## D022-Ga3Ti
PBEsol results
volume per atom: 15.4 A^3/atom
measured: volume 15.75 Å³/atom (diffraction)

## tetragonal ordered Ca0.5Ba0.5SnO3 (P4/mmm)
vdW-DF-C09 results
remark: doubtful
harmonic mean of the directional hole effective masses: 1.053 m_e

## orthorhombic Bi2La (Cmce)
PBE+D3(BJ) results
volume per atom: 32.5 A^3/atom

## trigonal Zn6SeS2Te3 (P31m), (0001) plane strained biaxially by -0.8%
PET-OMat-S (machine-learned potential) results
lowest optical-branch frequency at the BZ center (negative for an imaginary mode): 45.59 cm-1

## monoclinic ordered GeS0.25Se0.5Te0.25 (Pm), uniaxially strained by -2.25% along [010], zero transverse strain
LDA results
remark: doubtful: the gap is so narrow that the bands may be inverted
conduction-band effective mass: 0.26 m_e

## ZrTiS4 (P-6m2)
PBE+D3(BJ) results
enthalpy of formation: -1.34 eV atom⁻¹

## SnSi4Ge5 (Cm)
r2SCAN results
remark: doubtful: it includes the strain energy of another functional's geometry
enthalpy of formation: 0.05 eV atom⁻¹

## trigonal Al2InN3 (P3m1), +3% [11-20] uniaxial strain
PBE results
lattice parameter along the a axis: 3.251 angstrom
length of lattice vector c: 8.049 angstrom
theoretical density: 4.657 g/cm^3
mean nearest-neighbour distance: 1.936 angstrom
minimum distance from Al to its nearest neighbors: 1.871 angstrom
distance from aluminum to the furthest atom in its first coordination sphere: 1.997 angstrom

## SnGeSi4N8 (Pm)
PBEsol results
polycrystalline longitudinal elastic wave velocity vl: 8.543 km s⁻¹
polycrystalline shear wave velocity: 4.405 km s⁻¹
Debye temperature from elastic constants: 647.0 K

## beta-Sb2Te3 (C2/m)
PET-OMat-S (machine-learned potential) results
remark: doubtful: it includes the strain energy of another functional's geometry
enthalpy of formation: -0.05 eV atom⁻¹
measured: Sb2Te3 (R-3m): formation enthalpy -13.9 kcal/mol (298 K, EMF)

## orthorhombic Ti3TaSi2Ge2 (Pmmm), +3% [010] uniaxial strain
MACE-MPA-0 (machine-learned potential) results
volume per atom: 16.1 A^3/atom

## orthorhombic ordered W0.5Mo0.5O3 (Pmc21), (001) plane strained biaxially by +0.5%
rev-vdW-DF2 results
volume per atom: 12.8 A^3/atom

## orthorhombic AuTh (Cmcm), (001) plane strained biaxially by -3%
r2SCAN results
lattice parameter along the a axis: 3.736 angstrom
b: 11.46 angstrom
length of lattice vector c: 4.758 angstrom
theoretical density: 13.99 g/cm^3
mean nearest-neighbour distance: 3.050 angstrom
minimum distance from Au to its nearest neighbors: 2.970 angstrom

## tetragonal ordered InP0.5As0.5 (P-4m2), +1.5% [001] uniaxial strain
PET-OMAD-S (machine-learned potential) results
remark: without LO-TO splitting
highest optical phonon frequency at Γ: 296 cm-1

## hexagonal Mn5Si3 (P63/mcm), (0001) plane strained biaxially by +3%
r2SCAN results
volume per atom: 11.4 A^3/atom
measured: unstrained Mn5Si3 (P63/mcm): volume 12.38 Å³/atom (diffraction)

## 2H-gallium(III) arsenide
GFN1-xTB (tight binding) results
volume per atom: 24.1 A^3/atom
measured: GaAs (F-43m): volume 22.59 Å³/atom (diffraction)

## tetragonal Ti2HfPb3O9 (P4mm)
PBE results
elastic stiffness constant C13: 55.79 GPa
elastic stiffness constant C33: 37.64 GPa
elastic stiffness constant C44: 28.36 GPa
ν_VRH: 0.277
polycrystalline longitudinal elastic wave velocity vl: 3.557 km s⁻¹
polycrystalline shear wave velocity: 1.975 km s⁻¹

## L10 CuNi, +4.5% (100) biaxial strain, out-of-plane dimension fixed
PBE results
mean nearest-neighbour distance: 2.504 angstrom
minimum distance from Ni to its nearest neighbors: 2.504 angstrom
distance from nickel to the furthest atom in its first coordination sphere: 2.617 angstrom

## tetragonal BiCu4Li2AsO8 (P4mm)
SevenNet-0 (machine-learned potential) results
elastic stiffness constant C44: 21.49 GPa
ν_VRH: 0.364

## rhombohedral ordered In0.5GaAl0.5S3 (R3)
PBE results
conduction-band effective mass: 0.09 m_e

## PdCo2NiO4 (P2/m)
optB88-vdW results
remark: doubtful
near-Fermi-level density of states (DOS, window half-width ≈ 0.2 eV): 0.241 states/eV per atom

## tetragonal Tl6Sb5Bi (P-4m2), -3% [100] uniaxial strain
PBE results
volume per atom: 39.5 A^3/atom

## monoclinic NbScY2O7 (Cm)
PBE results
lattice parameter along the a axis: 6.829 angstrom
b: 9.579 angstrom
length of lattice vector c: 5.498 angstrom
theoretical density: 4.018 g/cm^3
mean nearest-neighbour distance: 1.979 angstrom
lattice parameter β (conventional cell): 100.6 deg

## tetragonal PbZrBa2O6 (P4/mmm), +1% [001] uniaxial strain
PBEsol results
remark: doubtful
harmonic mean of the directional hole effective masses: 0.853 m_e